Calculated properties

Ti5Ru3 [P4/mmm] (+2.4% biaxial strain in the (100) plane) was studied in LDA, where its density of states within about 0.2 eV of the Fermi level equals 0.778 states/eV per atom.
Within SCAN+rVV10, Ti4CoCu [P4/mmm] is found to have a theoretical band gap of 0.00 eV.
CdI2-type HfTe2 was studied in r2SCAN+D3(BJ), where its density of states within about 0.2 eV of the Fermi level equals 0.158 states/eV per atom, its mean Fermi velocity equals 3.666 10⁵ m/s, its shear modulus (Hill average) equals 20.52 GPa, its Young's modulus (Hill average) equals 48.82 GPa, its elastic constant C11 equals 81.63 GPa and its elastic constant C12 equals 14.88 GPa.
Within r2SCAN+rVV10, VBr2Cl [Ama2] (same cell size and shape as TiBr2Cl) is found to have a density of states within about 0.2 eV of the Fermi level of 0.426 states/eV per atom, a spin polarisation near the Fermi level of 100 % and a largest spin moment on one atom of 1.849 μB.
Within MS2, Zr2VSSe5 [P3m1] is found to have a net moment of 0.12 μB per atom.
Within rigid-ion Morse (force field), Ca2ZnO3 [P-3m1] is found to have a volume of 12.1 Å³ per atom.
EuFCl [P4/nmm] (under uniaxial strain of +1% in the [001] direction) was studied in PBEsol+SOC (remark: doubtful: the gap is so narrow that the bands may be inverted), where its mean electron mass equals 1.09 electron masses.
Within PET-OMat-S (machine-learned potential), Pb2BiInS5 [Cmc2_1] (remark: doubtful: it relaxed to a cell whose proportions differ from the given one's by over 8%) is found to have a bulk modulus of 22 GPa.
TiMnSe8 [P422] was studied in MACE-MPA-0 (machine-learned potential) (remark: without LO-TO splitting), where its top optical phonon equals 230 cm⁻¹.
orthorhombic AgCNS was studied in r2SCAN, where its theoretical band gap equals 2.74 eV. Measurements on AgCNS (C2/c) find a band gap of 3.4 eV (powder, nanostructure, diffuse reflectance).
Within r2SCAN, HgSe [P3_221] (under uniaxial strain of +1.6% in the [1-100] direction) (remark: doubtful: two programs disagree under PBEsol) is found to have a mean electron mass of 0.61 electron masses. Measurements on unstrained HgSe (F-43m) find an electron mass of 0.03 m_e (density-of-states).
Within r2SCAN, Hf11Ru [Immm] is found to have a longest distance from Ru to its first shell of neighbours of 2.902 Å.